Task: estimate the r2SCAN result for FeCrP4 (#10).
Answer: largest atomic moment 2.01 μB, magnetisation 0.00 T and lead of parallel spins over the best other order -103.1 meV per magnetic atom

Task: estimate the PBE result for Al5Mo2Li3 (#123).
Answer: volume 15.3 Å³ per atom

Task: estimate the PBEsol result for PtLaSi (#109).
Answer: logarithmic mean energy of the phonons that couple 12.1 meV, London penetration depth without defects 93 nm, coherence length without defects 42 nm and spread of the superconducting gap over the Fermi surface 56 %

Q: What does r2SCAN give for RhCa2H4 (#139)?
A: The resistivity at 300 K is 26.9 μΩ cm.

Q: What does r2SCAN+rVV10 give for Cs2RbCuS2 (C2/c)?
A: The density is 3.64 g/cm³, the energy above competing phases is 0 meV/atom and the cohesive energy is 3.20 eV/atom.

Task: estimate the linear response in PBEsol result for Sc2CuZn3 (R-3m).
Answer: electron-phonon coupling λ 0.45

Q: What does r2SCAN+rVV10, from the Fermi surface give for InHg10Ba3 (#71)?
A: The mean plasma frequency is 2.98 eV.

Q: What does r2SCAN give for Ag3KSe2 (#164)?
A: The volume is 29.8 Å³ per atom.
Experiment gives Ag3KSe2 (C2/m) a volume of 23.98 Å³/atom (diffraction).